Calculated properties

B1 zinc monoxide, +0.8% biaxial strain in the (001) plane by WC => electron effective mass 0.18 m₀ [experiment: unstrained ZnO (P63mc): electron mass = 0.24 m_e (298 K)]
Rb2SnCl6 (rubidium hexachlorostannate(IV)) [P4/mnc] by DFT (PBE) => electron effective mass 0.59 m₀
Cs3SbAsCl9 [P3m1] by PBE+D3(BJ) => electron effective mass 0.54 m₀
Cd3ZnSe4 [P21], +1.5% uniaxial strain along [001], other dimensions held by DFT (r2SCAN) => electron effective mass 0.10 m₀
Hf2ZrTiO8 [P2], +1.6% uniaxial strain along [001], other dimensions held by DFT (PBEsol) => electron effective mass 0.87 m₀
Mg6S3Se2Te [Cm] by DFT (r2SCAN) => electron effective mass 0.25 m₀
SnSi2O6 [C2], on the lattice of Si2GeO6 by DFT (r2SCAN) => electron effective mass 0.54 m₀
AlB3N4 [P-4m2] by DFT (r2SCAN) => electron effective mass 0.46 m₀
Cd2ZnSeTe2 [Imm2] by DFT (PBE) => electron effective mass 0.06 m₀
Hf2IrAgSn2 [R3m], -1.6% uniaxial strain along [1-100] by SCAN (remark: doubtful) => electron effective mass 0.47 m₀
Pb5S2SeTe2 [R3m] by rSCAN => electron effective mass 0.66 m₀
HfSn4S8Se2 [P3m1] by PBE+D3(BJ) => electron effective mass 0.49 m₀
TiO2-II [Pbcn], +0.5% uniaxial strain along [001] by GFN1-xTB (tight binding) (remark: doubtful) => electron effective mass 4.02 m₀ [experiment: unstrained TiO2 (anatase, I41/amd): electron mass = 1 m_e (single crystal)]
Mn2STe [Pm] by r2SCAN+rVV10 => electron effective mass 1.28 m₀
La3AgSiS7 [P63], -1.5% biaxial strain in the (0001) plane by PBE+D3(BJ) (remark: doubtful) => electron effective mass 0.91 m₀
HfSi4C5 [P3m1] by DFT (PBE) => electron effective mass 0.85 m₀
K2TaNbO6 [P4/mmm] by WC (remark: doubtful) => electron effective mass 0.40 m₀
Sn2OF2 [C2/m], -1% biaxial strain in the (001) plane by rev-vdW-DF2 => electron effective mass 0.55 m₀
Ca2H3PO6 [P-62m] by r2SCAN+D3(BJ)-ATM => electron effective mass 0.58 m₀
Mo4Se7Te [Pm], +3% biaxial strain in the (001) plane by GFN1-xTB (tight binding) (remark: doubtful: it relaxed to a cell whose proportions differ from the given one's by over 8%) => electron effective mass 1.09 m₀
CdZnW2O8 [P2], -3% biaxial strain in the (001) plane by DFT (PBEsol) (remark: doubtful) => electron effective mass 2.28 m₀
Sn2GeSi7 [Cm], -2% biaxial strain in the (010) plane by DFT (PBE) => electron effective mass 0.29 m₀
hexagonal trisodium antimonide [P63/mmc], +0.75% biaxial strain in the (0001) plane by WC => electron effective mass 0.07 m₀
Pb2SSe [Amm2] by WC (remark: doubtful) => electron effective mass 0.15 m₀
GaAl2N2As [P21] by vdW-DF-cx => electron effective mass 0.18 m₀
wurtzite InP [P63mc] by TASK => electron effective mass 0.12 m₀ [experiment: InP (P63mc): electron mass = 0.078 m_e (nanostructure, along c, magneto-photoluminescence up to 29 T)]
Sr2ZrSnO6 [C2/m], +1.5% biaxial strain in the (001) plane by DFT (PBE) => electron effective mass 0.48 m₀
PbTi2SnO6 [P4/mmm], at 1.5 GPa by DFT (PBE) (remark: doubtful) => electron effective mass 0.68 m₀
GaS (gallium monosulfide), freestanding sheet by PW91 => electron effective mass 0.55 m₀
Ge2Si3 [Imm2] by DFT (r2SCAN) => electron effective mass 0.27 m₀
C-type yttrium sesquioxide, -3% biaxial strain in the (001) plane by DFT (PBEsol) => electron effective mass 0.53 m₀
CdAs2 (cadmium diarsenide) [I4122], +1% biaxial strain in the (001) plane by DFT (PBEsol) (remark: doubtful: the gap is so narrow that the bands may be inverted) => electron effective mass 0.08 m₀ [experiment: unstrained CdAs2 (I4122): electron mass = 0.2 m_e]